DFT results

Formula & Symmetry & Case & Functional & Calculated min. direct gap [eV] & lab value \\
\hline
(11-20)-oriented ordered AlP0.5Sb0.5 surface & P3m1, No. 156 & t_film = 8.2 Å & WC & 1.230 & - \\
CsCl-type CsBr & Pm-3m & (110) surface, 9.0 Å film & LDA+SOC & 3.625 & bulk CsBr (Pm-3m): band gap 7.3 eV \\
BiSbSe2Te & R3m, No. 160 & sheet, 1 monolayer & SCAN & 1.258 & bulk BiSbSe2Te (tetradymite solid solution, R-3m): band gap 0.3 eV (77 K, scanning tunneling spectroscopy) \\
dicalcium lead tetraoxide (Ca2PbO4) & Pbam, No. 55 & - & HSE06@PBE & 2.997 & - \\